## AlMgBO4 (space group I-4, tetragonal)
r2SCAN results
mean atomic volume: 10.2 Å³ per atom
experiment: AlMgBO4 (Pnma): volume = 8.66 Å³/atom (diffraction)